{"compound": "ordered Ga0.2Al0.8P", "space_group": "Cm", "system": "C substitutional on P (site 3 of 5), 1 in 15", "method": "r2SCAN meta-GGA", "theoretical widest band gap in the vicinity of the Fermi level [eV]": 1.728, "theoretical ε(lowest unoccupied) − ε(highest occupied) [eV]": 0.000}
{"compound": "Cd2PCl", "space_group": "R3m", "system": "(11-20) surface plane, 10.8 Å film", "method": "r2SCAN+D4", "electron affinity χ [eV]": 4.0}
{"compound": "α-trisilicon tetranitride", "space_group": "P31c", "system": "Ge substitutional on N (site 4 of 4), 1 in 16", "method": "revPBE+D3", "net spin magnetization integrated over the cell [μB]": 1, "highest spin moment of any atom [μB]": 0.186}
{"compound": "Y2Sc2InN5", "space_group": "I4/mmm", "system": "(110) surface plane, 9.5 Å film", "method": "r2SCAN+rVV10", "theoretical energy gap [eV]": 0.7}
{"compound": "CdP4", "space_group": "P21/c", "system": "(010) surface, 10.2 Å film", "method": "revPBE+D3(BJ)", "remark": "doubtful: the cells may differ in a second way, such as a distortion that only some of them made, so their differences needn't come from the stated change", "theoretical minimum vertical band gap [eV]": 0.370, "experiment": "bulk CdP4 (monoclinic, P21/c): band gap 1.0 eV"}
{"compound": "BiInSe3", "space_group": "P21/m", "system": "sheet, 1 layer", "method": "PBE0@PBE", "theoretical energy gap [eV]": 1.7, "experiment": "BiInSe3 (alloy, R-3m): band gap 0.85 eV (film, optical)"}
{"compound": "CoAuAl3", "space_group": "P3m1", "method": "PET-OMat-S (machine-learned potential)", "lowest zone-center optical phonon frequency (negative if imaginary) [1/cm]": 117.6}
{"compound": "Ti2Ta2Si3Ge", "space_group": "Pm", "system": "In substituting for Ge, 1 in 4", "method": "r2SCAN meta-GGA", "near-Fermi-level density of states (DOS, window half-width ≈ 0.4 eV) [states/eV per atom]": 0.553}
{"compound": "ScGe2SbTe5", "space_group": "P3m1", "system": "neutral Sc-on-Ge antisite (site 2 of 2), 36-atom cell", "method": "rev-vdW-DF2", "avg. 1NN radial relaxation around the defect (+ outward, − inward) [Å]": -0.048, "largest displacement of a host atom [Å]": 0.290}
{"compound": "ordered GeS0.5Se1.5", "space_group": "C2", "system": "P substitutional on Se (site 1 of 2), under +2% of biaxial strain in the (100) plane ({001} on the underlying tetragonal axes), 1 in 18", "method": "DFT (PBE)", "theoretical widest band gap in the vicinity of the Fermi level [eV]": 1.121, "theoretical ε(lowest unoccupied) − ε(highest occupied) [eV]": 0.539}
{"compound": "ordered Mg0.5Cd0.5S0.5Se0.5", "space_group": "P3m1", "system": "neutral Mg-on-Cd antisite, 36-atom cell", "method": "DFT-LDA", "theoretical widest band gap in the vicinity of the Fermi level [eV]": 1.451, "theoretical ε(lowest unoccupied) − ε(highest occupied) [eV]": 1.451}
{"compound": "magnesium germanium nitride (MgGeN2)", "space_group": "P3m1", "system": "(11-20) surface plane, 8.0 Å film", "method": "DFT (PBEsol)", "E_surf [J m⁻²]": 1.2}